Simulation summary

CaWO4 (calcium tungsten oxide) (No. 88); DFT-HSE06; theoretical electronic band gap: 5.83 eV
Cd(SCN)2 (cadmium(II) thiocyanate) (No. 12); DFT-HSE06; theoretical electronic band gap: 4.18 eV
K2PdAs (Cmcm); r²SCAN+rVV10; theoretical electronic band gap: 0.00 eV
AlCoNa2O4 (No. 10), start: r²SCAN; GW (G0W0 from r²SCAN); theoretical electronic band gap: 3.35 eV
Cd4Pt2Ba (No. 136); DFT-r2SCAN; theoretical electronic band gap: 0.00 eV
Na4H4O (No. 160); rev-vdW-DF2; theoretical electronic band gap: 3.64 eV
AgZnPO4 (silver zinc phosphate) (No. 14); DFT-HSE06; theoretical electronic band gap: 3.59 eV
TaS2 (C2/m); r²SCAN+rVV10; theoretical electronic band gap: 0.00 eV
Bi2CuZr6 (No. 189); DFT-PBEsol; theoretical electronic band gap: 0.00 eV
C40 niobium disilicide (No. 180); DFT-r2SCAN; theoretical electronic band gap: 0.00 eV; vs expt.: band gap 0 eV (a metal, no gap)
Nb2O5 (niobium(V) oxide) (No. 141); DFT-HSE06; theoretical electronic band gap: 3.00 eV; vs expt.: Nb2O5 (amorphous): band gap 3.4 eV
HgCdI4 (cadmium tetraiodomercurate) (No. 115); DFT-HSE06; theoretical electronic band gap: 2.40 eV
wolframite-type magnesium molybdate; DFT-HSE06; theoretical electronic band gap: 3.95 eV; vs expt.: MgMoO4 (C2/m): band gap 4.97 eV (single crystal, optical absorption edge)
CsSbS2 (No. 15); DD-RSH-CAM with spin-orbit coupling; theoretical electronic band gap: 3.37 eV
Ag3AuI4 (P-42m); r²SCAN+D4; theoretical electronic band gap: 1.33 eV
AlNaTe2 (No. 140); G0W0 with spin-orbit coupling; theoretical electronic band gap: 2.55 eV